DFT results

compound	symmetry	case	expt.	functional	remark	theoretical bandgap [eV]
MgCd3SeTe3	Pm	on the lattice of MgCd3STe3	-	r²SCAN	-	1.2
Tl<sub>2</sub>Ga<sub>2</sub>S<sub>2</sub>TeSe	#6	-	-	PBEsol+D3(BJ)	-	0.3
LiMgInO3	Imm2	-	-	DD-RSH-CAM	-	5.8
Ga<sub>7</sub>P<sub>2</sub>As<sub>4</sub>Sb	#160	at the lattice parameters of In<sub>7</sub>P<sub>2</sub>As<sub>4</sub>Sb	-	HSE	-	0.0
fluorite ceric oxide	-	biaxially strained by +1.5% in the (111) plane, cell otherwise fixed	unstrained CeO2 (fluorite, Fm-3m): band gap 3.2 eV (single crystal, UV-visible absorption)	DD-r2SCANH	-	3.1
SnZr<sub>3</sub>STe<sub>7</sub>	#156	(0001) biaxial strain, ε = -1.2%	-	HSE	-	0.0
Sr<sub>4</sub>CdO<sub>5</sub>	#139	-	-	r2SCAN0+SOC	-	4.1
Ag<sub>4</sub>TiTe<sub>4</sub>	#121	biaxially strained by -4.5% in the (110) plane, cell otherwise fixed	-	GGA-PBEsol	-	0.9
ZrVC	#12	-	-	r2SCAN+SOC	-	0.0
Ag<sub>2</sub>SnSb	#160	-	-	vdW-DF-cx	-	0.0
VIrPd	#194	at the lattice parameters of VIrCo	-	GGA-PBEsol	-	0.0
Mg<sub>4</sub>Cd<sub>3</sub>O<sub>7</sub>	#139	-	-	r2SCAN+D3(BJ)	-	0.8
PoTeCl<sub>2</sub>	#12	-	-	HSE06+D3(BJ)	-	1.1
MgCd<sub>2</sub>Hg<sub>2</sub>Te<sub>5</sub>	#160	biaxially strained by +2% in the (0001) plane, cell otherwise fixed	-	B3LYP	doubtful: the k-mesh, or the interpolation on it, may be too coarse	0.8
CdZn<sub>6</sub>O<sub>7</sub>	#160	-	-	HSE	-	1.7
lead zirconate titanate 50/50	#8	(010) biaxial strain, ε = -4.5%	-	HISS	-	3.7